Calculated properties

Mo1 Nb1 S8 Sn2 (space group Pmm2, #25), +2.25% biaxial strain in the (010) plane; DFT-LDA; D(E) averaged from about 0.4 eV below to about 0.4 eV above EF 0.468 states/eV per atom
Ge3 Sn2 Te5 (space group Cm, #8), +2.4% biaxial strain in the (001) plane; DFT (PBE); unit-cell edge length a 14.88 Å; cell parameter along the b axis 4.437 Å; c lattice constant 10.58 Å; crystallographic density Dx 5.952 g/cm³; mean NN distance 2.894 Å; smallest first-neighbour distance of germanium 2.819 Å
Al1 Ga2 N3 (space group P3m1, #156), P3m1 order with 33% unlike pairs; PET-OMAD-S (machine-learned potential); formation enthalpy -0.90 eV/atom
MnNiF4 (space group Cmmm); PBE+U; largest on-site spin moment 4.469 Bohr magnetons
Cd1 Se1 Sn1 Te1 (space group C2, #5); DFT (PBE); D(E) averaged from about 0.2 eV below to about 0.2 eV above EF 0.212 states/eV per atom; Hill-averaged shear modulus GH 14.09 GPa; aggregate Young's modulus Y (VRH) 37.05 GPa
Cl1 Rb1 (space group Pm-3m, #221), +1% biaxial strain in the (111) plane; DFT (PBE); average volume per atom 32.3 Å³ per atom [observed: unstrained Cl1 Rb1 (Fm-3m): volume 35.60 Å³/atom (diffraction)]
Al1 Ga1 In2 O6 (space group Cm, #8), -3% biaxial strain in the (001) plane, other dimensions held; HSE06@PBE; calculated Eg^dir 3.675 eV
Cd1 Mg1 O3 Zn1 (space group P3m1, #156), -0.75% uniaxial strain along [1-100]; DFT (PBE); unit-cell edge length a 3.122 Å; c lattice constant 7.805 Å; crystallographic density Dx 6.269 g/cm³; mean NN distance 2.179 Å; smallest first-neighbour distance of magnesium 2.136 Å; largest Mg–ligand distance in the first coordination shell 2.164 Å
Al3 N4 Sc1 (space group P-43m, #215), at 4 GPa; DFT-LDA; calculated Eg 3.21 eV
Al2SeS, sheet, +6% biaxial strain in its plane; hybrid DFT (HSE06); VBM depth below vacuum 6.28 eV
HfTaN2 (space group P-6m2), at 4 GPa; rSCAN; average volume per atom 10.9 Å³ per atom
H1 I3 K4 (space group P4/mmm, #123); SevenNet-0 (machine-learned potential); wavenumber of the lowest-lying optical phonon at the Brillouin zone centre (negative if imaginary) -215.6 cm^-1
F2 Pb1 (space group Fm-3m, #225); DFT (PBE); crystallographic density Dx 7.564 g/cm³; mean NN distance 2.595 Å; unit-cell edge length a 5.994 Å; mean bond length between the Pb site and its 8 nearest neighbours 2.595 Å [observed: density 7.762 g/cm³ (CaF2 type, powder, 310 K, X-ray diffraction), a = 5.94 Å]
Mg1 O3 Ti1 (space group C2/c, #15), on the lattice of MgGeO3; LAK; calculated Eg 4.06 eV [observed: unstrained Mg1 O3 Ti1 (R-3): band gap 3.7 eV (298 K)]
Na9Ga4 (space group Cmcm); DFT (r2SCAN); unit-cell edge length a 5.340 Å; cell parameter along the b axis 9.252 Å; c lattice constant 27.21 Å; crystallographic density Dx 2.401 g/cm³; mean NN distance 2.891 Å; smallest first-neighbour distance of sodium 3.020 Å
BaGaGeH (space group P3m1), +1.5% biaxial strain in the (11-20) plane; DFT (PBE) (remark: without LO-TO splitting); highest-frequency Γ mode without LO–TO splitting 1086 cm^-1